Simulation summary

nickel aluminum carbide Ni₃AlC (No. 221) / TPSS (remark: doubtful: it includes the strain energy of another functional's geometry) / formation energy: -0.2 eV per atom
SbGaSe₂Te (No. 160) / r²SCAN+D3(BJ) / formation energy: -0.3 eV per atom
Pb3SSe2 (P-3m1) / WC (remark: doubtful: it includes the strain energy of another functional's geometry) / formation energy: -0.5 eV per atom
ruthenium cobalt platinum silicide Ru₂CoPtSi₈ (No. 160) / PET-OMat-S (machine-learned potential) / formation energy: -0.4 eV per atom
intermetallic PdNi₂ (No. 164) / DFT (r2SCAN) (remark: doubtful: it includes the strain energy of another functional's geometry) / formation energy: 0.1 eV per atom
CaMnO3 (Pm-3m) / DFT-LDA (remark: not the ground state) / formation energy: -2.6 eV per atom [lab value: CaMnO3 (Pnma): formation enthalpy -1238 kJ/mol (powder)]
CrP (P63/mmc) / DFT (PBEsol) / formation energy: -0.6 eV per atom [lab value: CrP (Pnma): formation enthalpy -106.7 kJ/mol (298 K, relative to red phosphorus)]
hafnium titanium zirconium oxide HfTiZr₂O₈ (No. 21) / MACE-MPA-0 (machine-learned potential) / formation energy: -3.5 eV per atom
ordered Ta₀.₈Nb₀.₂C (No. 12) / PET-OMAD-S (machine-learned potential) / formation energy: -0.7 eV per atom
intermetallic RuCoRh (No. 156) / DFT (PBE) (remark: doubtful: it includes the strain energy of another functional's geometry) / formation energy: 0.1 eV per atom
La₂SSe₂ (No. 187) / DFT (PBE) / formation energy: -1.8 eV per atom
Cu2ZnSnS4 (I-42m) / rev-vdW-DF2 / formation energy: -0.6 eV per atom [lab value: Cu2ZnSnS4 (I-4): formation enthalpy -468 kJ/mol (at 298 K, by reaction calorimetry from simple sulphides)]
Ge₂SbGaTe₅ (No. 156) / rev-vdW-DF2 / formation energy: -0.1 eV per atom
indium yttrium aluminum nitride InYAl₂N₄ (No. 25) / PET-OMAD-S (machine-learned potential) / formation energy: -1.0 eV per atom
magnesium tin oxide MgSnO₂ (No. 99) / vdW-DF-cx / formation energy: -1.9 eV per atom
ordered GaP₀.₆As₀.₄ (No. 119) / DFT (PBEsol) / formation energy: -0.4 eV per atom